{"compound": "cubic ZnSe", "method": "r2SCAN+D3", "a [Å]": 5.635, "measured": "a = 5.667 Å (cubic)"}
{"compound": "ceria (CeO₂)", "space_group": "Fm3̄m", "method": "r2SCAN+rVV10", "E_f [eV atom⁻¹]": -3.77, "measured": "formation enthalpy = -1088.7 kJ/mol (cerianite, 298.15 K)"}
{"compound": "Ba₂BiInSe₅", "space_group": "Cmc2₁", "method": "HSE06+D3", "a [Å]": 4.266, "cell length b [Å]": 18.818, "c-axis lattice parameter [Å]": 13.002, "measured": "a = 4.328, b = 19.117, c = 13.181 Å (293 K, diffraction, on the paper's own axes)"}
{"compound": "xenotime ErPO₄", "method": "PBE", "volume [Å3/atom]": 12.0, "measured": "volume = 11.73 Å³/atom (diffraction)"}
{"compound": "CdCl2-type NiCl₂", "method": "revPBE", "remark": "it relaxed far from the starting structure", "spin moment of nickel [μB]": 1.50, "measured": "ordered moment = 2.11 μB (for Ni)"}
{"compound": "cubic Cs₂AgInCl₆", "method": "SCAN", "calculated E_g [eV]": 1.51}
{"compound": "L12 Cu3Au", "space_group": "Pm-3m", "method": "PBE+D3", "a [Å]": 3.719, "measured": "a = 3.748 Å (L1_2, 298 K)"}
{"compound": "β-Ga₂O₃", "method": "SCAN", "a [Å]": 12.250, "cell length b [Å]": 3.041, "c-axis lattice parameter [Å]": 5.809, "β [degrees]": 103.74, "measured": "a = 4.982, c = 13.433 Å (298 K, on the paper's own axes)"}
{"compound": "CaV₂O₆", "space_group": "C2/m", "method": "PBE", "remark": "it relaxed far from the starting structure", "static relative permittivity": 11.8, "measured": "static permittivity = 10.2 (ceramic, microwave frequency)"}
{"compound": "B2 ZrCo", "method": "r²SCAN", "a [Å]": 3.209, "measured": "a = 3.197 Å (B2)"}
{"compound": "Tl₄CdI₆", "space_group": "P4/mnc", "method": "r²SCAN", "E_f [eV atom⁻¹]": -0.77}
{"compound": "orthorhombic SrHfO₃", "space_group": "Pnma", "system": "geometry optimized with r2SCAN", "method": "an optimally tuned hybrid with spin-orbit coupling", "calculated E_g [eV]": 6.59, "measured": "SrHfO3 (Pnma): band gap = 6.1 eV (film, spectroscopic ellipsometry)"}
{"compound": "Mn₄Nb₂O₉", "space_group": "P3̄c1", "method": "r2SCAN+D4", "E_f [eV atom⁻¹]": -2.49}
{"compound": "1T-ZrSe₂", "method": "r2SCANh", "E_f [eV atom⁻¹]": -1.63}
{"compound": "Rb₂AgVS₄", "space_group": "Fddd", "method": "PBE0", "E_f [eV atom⁻¹]": -1.09}
{"compound": "rutile MnF₂", "method": "optB86b-vdW", "remark": "in its own antiferromagnetic order", "net spin moment [Bohr magnetons per atom]": 0.00}
{"compound": "LuN", "space_group": "Fm-3m", "method": "SCAN", "a [Å]": 4.730, "measured": "a = 4.766 Å (rock-salt)"}
{"compound": "C16 Zr2Ni", "space_group": "I4/mcm", "method": "r²SCAN", "C33 [GPa]": 160, "C44 [GPa]": 24.2, "C66 [GPa]": 4.9, "measured": "C33 = 144.8 GPa (single crystal, 293 K), C44 = 23.99 GPa (single crystal, 293 K), C66 = 9.66 GPa (single crystal, 293 K)"}
{"compound": "CuMnO2", "space_group": "C2/m", "system": "on the r2SCAN+U structure", "method": "LC-ωPBE", "calculated smallest direct gap [eV]": 7.58}
{"compound": "IrAs3", "space_group": "Im-3", "method": "PBE", "compression modulus [GPa]": 129, "measured": "bulk modulus = 150 GPa (skutterudite)"}
{"compound": "spinel MnV₂O₄", "method": "PBE", "volume [Å3/atom]": 10.9, "measured": "volume = 11.04 Å³/atom (diffraction)"}
{"compound": "BiSbTeSe₂", "space_group": "R3m", "method": "PBE+D3", "volume [Å3/atom]": 29.0}
{"compound": "body-centered orthorhombic BeH₂", "method": "r2SCAN+D4", "compression modulus [GPa]": 28}
{"compound": "Rb₄Ge(P₂S₆)₂", "space_group": "C2/c", "method": "B3LYP", "a [Å]": 13.341, "cell length b [Å]": 8.587, "c-axis lattice parameter [Å]": 24.607, "β [degrees]": 102.45}
{"compound": "rock-salt HoN", "method": "HSE06+D3", "volume [Å3/atom]": 13.8, "measured": "volume = 14.44 Å³/atom (diffraction)"}
{"compound": "zinc-blende AlAs", "space_group": "F-43m", "method": "rVV10", "E_f [eV atom⁻¹]": -0.50, "measured": "formation enthalpy = -27.8 kcal/mol, or -0.603 eV/atom (298 K)"}
{"compound": "Re₂Al", "space_group": "I4/mmm", "method": "HSEsol", "volume [Å3/atom]": 13.9}
{"compound": "CaTaO₂N", "space_group": "Pmc2₁", "method": "PBE0", "a [Å]": 7.783, "cell length b [Å]": 5.562, "c-axis lattice parameter [Å]": 5.667}
{"compound": "PrB₆", "space_group": "Pm3̄m", "method": "PBEsol", "E_f [eV atom⁻¹]": -0.48}
{"compound": "ZrSnS₃", "space_group": "Pnma", "method": "PBEsol", "a [Å]": 9.196, "cell length b [Å]": 3.692, "c-axis lattice parameter [Å]": 13.614, "measured": "a = 9.188, b = 3.717, c = 13.839 Å (diffraction, on the paper's own axes)"}
{"compound": "zero-dimensional perovskite Cs₄PbBr₆", "method": "r2SCAN, corrected for spin-orbit coupling", "calculated smallest direct gap [eV]": 3.49, "measured": "optical gap = 3.6 eV (powder, 295 K, diffuse reflectance)"}
{"compound": "MgZn2-type HfMn₂", "method": "r2SCAN+D4", "remark": "in its own antiferromagnetic order", "net spin moment [Bohr magnetons per atom]": 0.00}